How well do first-principles methods describe K2TaF7 (P21/c)?

Volume: calculated: DFT (r2SCAN) 15.57 Å³/atom | expt.: 15.84 Å³/atom (diffraction)